According to PBEsol, KLaTi2O6 (P4/mmm) (+2.4% biaxial strain in the (001) plane) has a volume of 12.2 Å³/atom. At the LDA level, L12 MnPt3 (Pm-3m, #221) shows a lattice constant a of 3.838 Å, a density of 18.80 g/cm³ and a mean distance to the nearest neighbour of 2.714 Å. In the lab, it shows a = 3.897 Å (diffraction). According to PBEsol, TaSiCSn (Pmm2, #25) (under an applied pressure of 7.5 GPa) has a volume of 15.7 Å³/atom. At the PBE level, MgCoO2 (Pmn21) (remark: not the ground state) shows a volume of 12.1 Å³/atom. At the PBE level, TaO2H (P4/mmm, #123) (with the lattice vectors of TaO2F) shows a mean distance to the nearest neighbour of 1.971 Å and a mean distance from the H site to its 2 nearest neighbours of 2.054 Å. According to PBE, La3ScO6 (R-3, #148) ((11-20) in-plane biaxial strain of -1.5%, no out-of-plane cell relaxation) has a mean distance to the nearest neighbour of 2.211 Å, a shortest distance from La to its first shell of neighbours of 2.356 Å and a longest distance from La to its first shell of neighbours of 2.490 Å. At the PBEsol level, ScAlO3 (R3c, #161) (under an applied pressure of 6 GPa) shows a change in volume of -3.085 %. According to LDA, TiNbCo4 (F-43m, #216) ((111)-plane biaxial strain: +2.4%) has a theoretical band gap of 0.00 eV. According to SevenNet-0 (machine-learned potential), Mg2SnGeO6 (R3, #146) has an elastic constant C44 of 60.02 GPa, a Poisson's ratio (Hill average) of 0.293, a longitudinal speed of sound in a polycrystal of 6.913 km/s, a transverse speed of sound in a polycrystal of 3.741 km/s and an elastic Debye temperature of 560.6 K. At the PBEsol+SOC level, SnSi2 (P6/mmm) (remark: doubtful: it includes the strain energy of another functional's geometry) shows an energy relative to the C2/m structure of 244.8 meV/atom. At the PET-OMat-S+D3(BJ) (machine-learned potential) level, Rb2SrSnIBr5 (Pmmm) shows a volume of 42.1 Å³/atom. According to AM05, gamma-Mg2GeO4 ((110)-plane biaxial strain: +2%) (remark: doubtful) has a hole mass (harmonic mean over directions) of 0.932 m_e.